formula, symmetry, case, measured, method, remark, result
Tl2Ni2(SO4)3, P213, temperature: 300, -, r2SCAN+U, without scattering by spins, "lattice thermal conductivity along the most conductive direction at 300 K (BTE, r2SCAN+U) 0.83 W/mK; orientation-averaged κph at 300 K with all elements monoisotopic (Boltzmann transport, r2SCAN with a Hubbard U correction) 0.84 W/mK; a-axis lattice thermal conductivity κ_lat at 300 K (r2SCAN+U, phonon BTE) 0.83 W/mK; r2SCAN+U phonon thermal conductivity in the b direction at 300 K from the Boltzmann transport equation 0.83 W/mK; lattice thermal conductivity along the c axis at 300 K (BTE, r2SCAN+U) 0.83 W/mK"
BeCo2O4, Fd-3m, temperature: 300, -, r2SCAN+U, -, "lattice thermal conductivity along the most conductive direction at 300 K (BTE, r2SCAN+U) 78.52 W/mK; orientation-averaged κph at 300 K with all elements monoisotopic (Boltzmann transport, r2SCAN with a Hubbard U correction) 78.67 W/mK; four-phonon scattering fraction for heat-carrying modes at 300 K from the Boltzmann transport equation with r2SCAN+U 2.0 %; r2SCAN+U BTE phonon MFP at 50% thermal conductivity accumulation at 300 K 111.3 nm; a-axis lattice thermal conductivity κ_lat at 300 K (r2SCAN+U, phonon BTE) 78.52 W/mK; r2SCAN+U phonon thermal conductivity in the b direction at 300 K from the Boltzmann transport equation 78.52 W/mK"
MoO(OH), "Pmn2_1, #31", temperature: 300, -, r2SCAN+U, without scattering by spins, "lattice thermal conductivity along the most conductive direction at 300 K (BTE, r2SCAN+U) 38.42 W/mK; orientation-averaged κph at 300 K with all elements monoisotopic (Boltzmann transport, r2SCAN with a Hubbard U correction) 39.57 W/mK; a-axis lattice thermal conductivity κ_lat at 300 K (r2SCAN+U, phonon BTE) 36.00 W/mK; r2SCAN+U phonon thermal conductivity in the b direction at 300 K from the Boltzmann transport equation 34.22 W/mK; lattice thermal conductivity along the c axis at 300 K (BTE, r2SCAN+U) 38.42 W/mK"
Cu3AuO2, R-3m, temperature: 300, -, r2SCAN+U, -, "lattice thermal conductivity along the most conductive direction at 300 K (BTE, r2SCAN+U) 3.00 W/mK; orientation-averaged κph at 300 K with all elements monoisotopic (Boltzmann transport, r2SCAN with a Hubbard U correction) 2.70 W/mK; four-phonon scattering fraction for heat-carrying modes at 300 K from the Boltzmann transport equation with r2SCAN+U 27.4 %; r2SCAN+U BTE phonon MFP at 50% thermal conductivity accumulation at 300 K 5.0 nm; a-axis lattice thermal conductivity κ_lat at 300 K (r2SCAN+U, phonon BTE) 3.00 W/mK; r2SCAN+U phonon thermal conductivity in the b direction at 300 K from the Boltzmann transport equation 3.00 W/mK"
YMoO3, "Pnma, #62", temperature: 300, -, r2SCAN+U, without scattering by spins, "lattice thermal conductivity along the most conductive direction at 300 K (BTE, r2SCAN+U) 2.34 W/mK; orientation-averaged κph at 300 K with all elements monoisotopic (Boltzmann transport, r2SCAN with a Hubbard U correction) 2.08 W/mK; a-axis lattice thermal conductivity κ_lat at 300 K (r2SCAN+U, phonon BTE) 1.73 W/mK; r2SCAN+U phonon thermal conductivity in the b direction at 300 K from the Boltzmann transport equation 2.34 W/mK; lattice thermal conductivity along the c axis at 300 K (BTE, r2SCAN+U) 2.13 W/mK"
layered LiCoO2, "R-3m, #166", "temperature: 300, grain: 20", "thermal conductivity 4 W/(m K) (polycrystal, 280 K, steady-state)", r2SCAN+U, -, "lattice thermal conductivity along the most conductive direction at 300 K (BTE, r2SCAN+U) 41.18 W/mK; orientation-averaged κph at 300 K with all elements monoisotopic (Boltzmann transport, r2SCAN with a Hubbard U correction) 30.71 W/mK; four-phonon scattering fraction for heat-carrying modes at 300 K from the Boltzmann transport equation with r2SCAN+U 15.0 %; r2SCAN+U BTE phonon MFP at 50% thermal conductivity accumulation at 300 K 29.5 nm; a-axis lattice thermal conductivity κ_lat at 300 K (r2SCAN+U, phonon BTE) 41.18 W/mK; r2SCAN+U phonon thermal conductivity in the b direction at 300 K from the Boltzmann transport equation 41.18 W/mK"
Tm2CrSbO7, Imma, temperature: 300, -, r2SCAN+U, without scattering by spins, "lattice thermal conductivity along the most conductive direction at 300 K (BTE, r2SCAN+U) 2.71 W/mK; orientation-averaged κph at 300 K with all elements monoisotopic (Boltzmann transport, r2SCAN with a Hubbard U correction) 2.37 W/mK; a-axis lattice thermal conductivity κ_lat at 300 K (r2SCAN+U, phonon BTE) 2.71 W/mK; r2SCAN+U phonon thermal conductivity in the b direction at 300 K from the Boltzmann transport equation 2.12 W/mK; lattice thermal conductivity along the c axis at 300 K (BTE, r2SCAN+U) 2.28 W/mK"
Tl2Ni2O7, "Fd-3m, #227", temperature: 300, -, r2SCAN+U, -, "lattice thermal conductivity along the most conductive direction at 300 K (BTE, r2SCAN+U) 5.70 W/mK; orientation-averaged κph at 300 K with all elements monoisotopic (Boltzmann transport, r2SCAN with a Hubbard U correction) 5.74 W/mK; four-phonon scattering fraction for heat-carrying modes at 300 K from the Boltzmann transport equation with r2SCAN+U 13.6 %; r2SCAN+U BTE phonon MFP at 50% thermal conductivity accumulation at 300 K 38.2 nm; a-axis lattice thermal conductivity κ_lat at 300 K (r2SCAN+U, phonon BTE) 5.70 W/mK; r2SCAN+U phonon thermal conductivity in the b direction at 300 K from the Boltzmann transport equation 5.70 W/mK"
Cu2HfTa2WO11, "C2/c, #15", temperature: 300, -, r2SCAN+U, -, "lattice thermal conductivity along the most conductive direction at 300 K (BTE, r2SCAN+U) 3.21 W/mK; orientation-averaged κph at 300 K with all elements monoisotopic (Boltzmann transport, r2SCAN with a Hubbard U correction) 2.58 W/mK; four-phonon scattering fraction for heat-carrying modes at 300 K from the Boltzmann transport equation with r2SCAN+U 13.4 %; r2SCAN+U BTE phonon MFP at 50% thermal conductivity accumulation at 300 K 9.1 nm; a-axis lattice thermal conductivity κ_lat at 300 K (r2SCAN+U, phonon BTE) 2.39 W/mK; r2SCAN+U phonon thermal conductivity in the b direction at 300 K from the Boltzmann transport equation 2.16 W/mK"
Mg3Ni2Mn3O8, R-3m, temperature: 300, -, r2SCAN+U, without scattering by spins, "lattice thermal conductivity along the most conductive direction at 300 K (BTE, r2SCAN+U) 11.97 W/mK; orientation-averaged κph at 300 K with all elements monoisotopic (Boltzmann transport, r2SCAN with a Hubbard U correction) 11.97 W/mK; a-axis lattice thermal conductivity κ_lat at 300 K (r2SCAN+U, phonon BTE) 11.97 W/mK; r2SCAN+U phonon thermal conductivity in the b direction at 300 K from the Boltzmann transport equation 11.97 W/mK; lattice thermal conductivity along the c axis at 300 K (BTE, r2SCAN+U) 11.66 W/mK"
Tm9Cr3Sb4O28, "P2, #3", temperature: 300, -, r2SCAN+U, without scattering by spins, "lattice thermal conductivity along the most conductive direction at 300 K (BTE, r2SCAN+U) 1.93 W/mK; orientation-averaged κph at 300 K with all elements monoisotopic (Boltzmann transport, r2SCAN with a Hubbard U correction) 1.58 W/mK; a-axis lattice thermal conductivity κ_lat at 300 K (r2SCAN+U, phonon BTE) 1.57 W/mK; r2SCAN+U phonon thermal conductivity in the b direction at 300 K from the Boltzmann transport equation 1.27 W/mK; lattice thermal conductivity along the c axis at 300 K (BTE, r2SCAN+U) 1.90 W/mK"
Na2PbNiO4, "P4_122, #91", temperature: 300, -, r2SCAN+U, without scattering by spins, "lattice thermal conductivity along the most conductive direction at 300 K (BTE, r2SCAN+U) 5.60 W/mK; orientation-averaged κph at 300 K with all elements monoisotopic (Boltzmann transport, r2SCAN with a Hubbard U correction) 4.64 W/mK; a-axis lattice thermal conductivity κ_lat at 300 K (r2SCAN+U, phonon BTE) 4.14 W/mK; r2SCAN+U phonon thermal conductivity in the b direction at 300 K from the Boltzmann transport equation 4.14 W/mK; lattice thermal conductivity along the c axis at 300 K (BTE, r2SCAN+U) 5.60 W/mK"
W4SiO12, "C2/c, #15", temperature: 300, -, r2SCAN+U, without scattering by spins, "lattice thermal conductivity along the most conductive direction at 300 K (BTE, r2SCAN+U) 0.99 W/mK; orientation-averaged κph at 300 K with all elements monoisotopic (Boltzmann transport, r2SCAN with a Hubbard U correction) 0.93 W/mK; a-axis lattice thermal conductivity κ_lat at 300 K (r2SCAN+U, phonon BTE) 0.98 W/mK; r2SCAN+U phonon thermal conductivity in the b direction at 300 K from the Boltzmann transport equation 0.90 W/mK; lattice thermal conductivity along the c axis at 300 K (BTE, r2SCAN+U) 0.89 W/mK"
cuprite Cu2O, -, "temperature: 300, grain: 50", "thermal conductivity 0.0558 W/(cm K), or 5.58 W/(m K) (299.6 K, 99.96% pure, large single crystal)", r2SCAN+U, -, "lattice thermal conductivity along the most conductive direction at 300 K (BTE, r2SCAN+U) 2.96 W/mK; orientation-averaged κph at 300 K with all elements monoisotopic (Boltzmann transport, r2SCAN with a Hubbard U correction) 2.99 W/mK; four-phonon scattering fraction for heat-carrying modes at 300 K from the Boltzmann transport equation with r2SCAN+U 28.5 %; r2SCAN+U BTE phonon MFP at 50% thermal conductivity accumulation at 300 K 5.2 nm; a-axis lattice thermal conductivity κ_lat at 300 K (r2SCAN+U, phonon BTE) 2.96 W/mK; r2SCAN+U phonon thermal conductivity in the b direction at 300 K from the Boltzmann transport equation 2.96 W/mK"
Cu3CoRh2O6, C2/m, temperature: 300, -, r2SCAN+U, -, "lattice thermal conductivity along the most conductive direction at 300 K (BTE, r2SCAN+U) 55.30 W/mK; orientation-averaged κph at 300 K with all elements monoisotopic (Boltzmann transport, r2SCAN with a Hubbard U correction) 46.98 W/mK; four-phonon scattering fraction for heat-carrying modes at 300 K from the Boltzmann transport equation with r2SCAN+U 17.6 %; r2SCAN+U BTE phonon MFP at 50% thermal conductivity accumulation at 300 K 93.1 nm; a-axis lattice thermal conductivity κ_lat at 300 K (r2SCAN+U, phonon BTE) 43.03 W/mK; r2SCAN+U phonon thermal conductivity in the b direction at 300 K from the Boltzmann transport equation 40.25 W/mK"
NiZr(BO3)2, R-3, temperature: 300, -, r2SCAN+U, without scattering by spins, "lattice thermal conductivity along the most conductive direction at 300 K (BTE, r2SCAN+U) 9.42 W/mK; orientation-averaged κph at 300 K with all elements monoisotopic (Boltzmann transport, r2SCAN with a Hubbard U correction) 9.23 W/mK; a-axis lattice thermal conductivity κ_lat at 300 K (r2SCAN+U, phonon BTE) 9.42 W/mK; r2SCAN+U phonon thermal conductivity in the b direction at 300 K from the Boltzmann transport equation 9.42 W/mK; lattice thermal conductivity along the c axis at 300 K (BTE, r2SCAN+U) 8.05 W/mK"
Mg2NiO3, "Immm, #71", "temperature: 300, grain: 20", -, r2SCAN+U, without scattering by spins, "lattice thermal conductivity along the most conductive direction at 300 K (BTE, r2SCAN+U) 35.24 W/mK; orientation-averaged κph at 300 K with all elements monoisotopic (Boltzmann transport, r2SCAN with a Hubbard U correction) 34.14 W/mK; a-axis lattice thermal conductivity κ_lat at 300 K (r2SCAN+U, phonon BTE) 35.24 W/mK; r2SCAN+U phonon thermal conductivity in the b direction at 300 K from the Boltzmann transport equation 28.22 W/mK; lattice thermal conductivity along the c axis at 300 K (BTE, r2SCAN+U) 34.09 W/mK"
PbCu6O8, Fm-3m, "temperature: 300, grain: 50", -, r2SCAN+U, without scattering by spins, "lattice thermal conductivity along the most conductive direction at 300 K (BTE, r2SCAN+U) 15.47 W/mK; orientation-averaged κph at 300 K with all elements monoisotopic (Boltzmann transport, r2SCAN with a Hubbard U correction) 15.84 W/mK; a-axis lattice thermal conductivity κ_lat at 300 K (r2SCAN+U, phonon BTE) 15.47 W/mK; r2SCAN+U phonon thermal conductivity in the b direction at 300 K from the Boltzmann transport equation 15.47 W/mK; lattice thermal conductivity along the c axis at 300 K (BTE, r2SCAN+U) 15.47 W/mK"
Cu2MgTiO4, "P2/m, #10", temperature: 300, -, r2SCAN+U, -, "lattice thermal conductivity along the most conductive direction at 300 K (BTE, r2SCAN+U) 13.34 W/mK; orientation-averaged κph at 300 K with all elements monoisotopic (Boltzmann transport, r2SCAN with a Hubbard U correction) 9.17 W/mK; four-phonon scattering fraction for heat-carrying modes at 300 K from the Boltzmann transport equation with r2SCAN+U 27.4 %; r2SCAN+U BTE phonon MFP at 50% thermal conductivity accumulation at 300 K 17.9 nm; a-axis lattice thermal conductivity κ_lat at 300 K (r2SCAN+U, phonon BTE) 5.69 W/mK; r2SCAN+U phonon thermal conductivity in the b direction at 300 K from the Boltzmann transport equation 8.13 W/mK"
KMn2FeO6, "P-31m, #162", temperature: 300, -, r2SCAN+U, without scattering by spins, "lattice thermal conductivity along the most conductive direction at 300 K (BTE, r2SCAN+U) 9.37 W/mK; orientation-averaged κph at 300 K with all elements monoisotopic (Boltzmann transport, r2SCAN with a Hubbard U correction) 6.70 W/mK; a-axis lattice thermal conductivity κ_lat at 300 K (r2SCAN+U, phonon BTE) 9.37 W/mK; r2SCAN+U phonon thermal conductivity in the b direction at 300 K from the Boltzmann transport equation 9.37 W/mK; lattice thermal conductivity along the c axis at 300 K (BTE, r2SCAN+U) 1.27 W/mK"
MoBO3, "R-3c, #167", "temperature: 300, grain: 20", -, r2SCAN+U, without scattering by spins, "lattice thermal conductivity along the most conductive direction at 300 K (BTE, r2SCAN+U) 39.10 W/mK; orientation-averaged κph at 300 K with all elements monoisotopic (Boltzmann transport, r2SCAN with a Hubbard U correction) 40.57 W/mK; a-axis lattice thermal conductivity κ_lat at 300 K (r2SCAN+U, phonon BTE) 39.10 W/mK; r2SCAN+U phonon thermal conductivity in the b direction at 300 K from the Boltzmann transport equation 39.10 W/mK; lattice thermal conductivity along the c axis at 300 K (BTE, r2SCAN+U) 34.35 W/mK"
Ni3B7O13I, "R3c, #161", temperature: 300, -, r2SCAN+U, without scattering by spins, "lattice thermal conductivity along the most conductive direction at 300 K (BTE, r2SCAN+U) 7.90 W/mK; orientation-averaged κph at 300 K with all elements monoisotopic (Boltzmann transport, r2SCAN with a Hubbard U correction) 7.46 W/mK; a-axis lattice thermal conductivity κ_lat at 300 K (r2SCAN+U, phonon BTE) 6.89 W/mK; r2SCAN+U phonon thermal conductivity in the b direction at 300 K from the Boltzmann transport equation 6.89 W/mK; lattice thermal conductivity along the c axis at 300 K (BTE, r2SCAN+U) 7.90 W/mK"
VO(PO4), C2, temperature: 300, -, r2SCAN+U, -, "lattice thermal conductivity along the most conductive direction at 300 K (BTE, r2SCAN+U) 9.31 W/mK; orientation-averaged κph at 300 K with all elements monoisotopic (Boltzmann transport, r2SCAN with a Hubbard U correction) 7.22 W/mK; four-phonon scattering fraction for heat-carrying modes at 300 K from the Boltzmann transport equation with r2SCAN+U 16.7 %; r2SCAN+U BTE phonon MFP at 50% thermal conductivity accumulation at 300 K 8.8 nm; a-axis lattice thermal conductivity κ_lat at 300 K (r2SCAN+U, phonon BTE) 8.55 W/mK; r2SCAN+U phonon thermal conductivity in the b direction at 300 K from the Boltzmann transport equation 3.91 W/mK"
BaCu2O4, "Pnma, #62", temperature: 300, -, r2SCAN+U, -, "lattice thermal conductivity along the most conductive direction at 300 K (BTE, r2SCAN+U) 21.46 W/mK; orientation-averaged κph at 300 K with all elements monoisotopic (Boltzmann transport, r2SCAN with a Hubbard U correction) 9.07 W/mK; four-phonon scattering fraction for heat-carrying modes at 300 K from the Boltzmann transport equation with r2SCAN+U 10.9 %; r2SCAN+U BTE phonon MFP at 50% thermal conductivity accumulation at 300 K 11.9 nm; a-axis lattice thermal conductivity κ_lat at 300 K (r2SCAN+U, phonon BTE) 1.92 W/mK; r2SCAN+U phonon thermal conductivity in the b direction at 300 K from the Boltzmann transport equation 21.46 W/mK"